At the SCAN level, P4 Pb3 Pd1 (I4̄2m) (remark: doubtful: it includes the strain energy of another functional's geometry) shows a ΔHf of 0.11 eV/atom.
At the DFT-r2SCAN level, Al3 Nb1 Pt2 (P4/mmm) shows a ΔHf of -0.80 eV/atom.
According to SevenNet-0 (machine-learned potential), Ba1 O6 Ru2 Sn1 (P4/mmm) has an elastic tensor component C11 of 176.8 GPa, an elastic tensor component C12 of 185.6 GPa, an elastic tensor component C13 of 136.8 GPa, an elastic tensor component C33 of 212.1 GPa and an elastic tensor component C44 of 60.15 GPa.
In the lab, Ni1 O3 Ti1 (trigonal) shows a formation enthalpy of -1202.1 kJ/mol, or -2.4918 eV/atom (298 K). According to DFT-r2SCAN, Ni1 O3 Ti1 (R3) has a ΔHf of -2.46 eV/atom.
At the HSE06@PBE level, La1 Lu1 Mg1 O4 (Aem2) (under 2 GPa) shows a calculated direct band gap of 5.920 eV.
Experiment gives unstrained Mo2 O7 Y2 (Fd-3m) a volume of 12.17 Å³/atom (diffraction). At the DFT-PBEsol level, Mo2 O7 Y2 (Fd3̄m) (under biaxial strain of +2% in the (001) plane) shows a volume of 12.4 A^3/atom.
According to EAM (force field), Co4 Ni2 Pd3 (C2/m) (remark: without LO-TO splitting) has a highest optical phonon frequency at Γ of 257 cm⁻¹.
At the DFT-PBEsol level, Cu1 Ni5 (P6̄m2) (under biaxial strain of +1.5% in the (0001) plane) shows a lattice constant a of 2.490 Å, a lattice parameter c of 12.01 Å, a ρ of 9.190 g/cm3, a mean NN distance of 2.452 Å, a minimum first-shell distance around Cu of 2.490 Å and a maximum first-shell bond length around copper of 2.502 Å.
At the SG4 level, Ag5Tl3 (C2/m) (remark: doubtful: it includes the strain energy of another functional's geometry) shows a ΔHf of 0.11 eV/atom.
According to DFT (LDA), Cs2Hg2Br2I3Cl (Pm) (+0.8% uniaxial strain along [001]) has an average electron effective mass of 0.39 m₀.
According to DFT-PBEsol, Ge2 Pd3 Ru1 Si2 (P4mm) ((001) plane strained biaxially by +1.5%, remaining dimensions unchanged) has a mean NN distance of 2.496 Å, a minimum first-shell distance around Pd of 2.476 Å and a maximum first-shell bond length around palladium of 2.988 Å.
According to rVV10, Pb2In2S3Po2 (P-3m1) has a volume of 29.3 A^3/atom.
According to DFT-PBEsol, In2 Mg1 N4 Sn1 (I4̄2m) has a hole effective mass (harmonic mean over directions) of 0.126 m₀, a VRH shear modulus G of 55.73 GPa, a Hill-averaged Young's modulus of 146.5 GPa, an elastic tensor component C11 of 170.4 GPa and an elastic tensor component C12 of 110.0 GPa.
At the DFT-HSE06 level, BaCaCdP2 (Cmc21) shows an average electron effective mass of 0.36 m₀.
According to DFT-r2SCAN, TaMo3 (Immm) has a density of states N(E) averaged over approximately EF ± 0.2 eV of 0.438 states/eV per atom and an average Fermi velocity of 7.800 10⁵ m/s.
According to MACE-MPA-0 (machine-learned potential), Ag2 Pt4 S3 Se3 (P3m1) has a volume of 20.2 A^3/atom.
According to PET-OMAD-S (machine-learned potential), As3 Ga4 Sb1 (P4̄m2) (fixed In₄As₃Sb cell) has a VRH shear modulus G of 25.93 GPa, a Hill-averaged Young's modulus of 52.63 GPa, an elastic tensor component C11 of 53.65 GPa, an elastic tensor component C12 of -3.46 GPa, an elastic tensor component C13 of 3.78 GPa and an elastic tensor component C33 of 47.11 GPa.
At the DFT-HSE06 level, Ga6 K1 (Pm3̄m) (remark: doubtful: it includes the strain energy of another functional's geometry) shows a ΔHf of 0.04 eV/atom.
According to PET-MAD-S 1.6 (machine-learned potential), La3 Mg1 Ru1 (Pm3̄m) (under biaxial strain of +1% in the (001) plane) has a volume of 33.9 A^3/atom.
At the optB86b-vdW level, In1 Pd6 Te1 (P4/mmm) (+2% [110] uniaxial strain) shows a density of states N(E) averaged over approximately EF ± 0.2 eV of 0.520 states/eV per atom.
According to PBEsol+DMFT, Ba3ScFe2O9 (P-3m1) has a highest long-lived on-site d-electron moment in the paramagnetic (PM) phase of 3.427 μB and a maximum short-time (τ = 0) d-shell moment of 3.632 μB.
According to DFT-HSE06, Be2C3 (Pnnm) has a ρ of 2.213 g/cm3, a mean NN distance of 1.508 Å, a lattice constant a of 4.752 Å, a unit-cell edge length b of 5.442 Å, a lattice parameter c of 3.137 Å and a Be-site bond length averaged over the 5 nearest neighbours of 1.956 Å.
At the DFT-HSE06 level, Ba5Sb2OTe (P4/mmm) (on the lattice of Ba5Sb2OSe) shows a calculated direct band gap of 1.054 eV.
At the rev-vdW-DF2 level, Bi4 S1 Se7 (Cm) (-2.4% [010] uniaxial strain) shows a volume of 26.9 A^3/atom.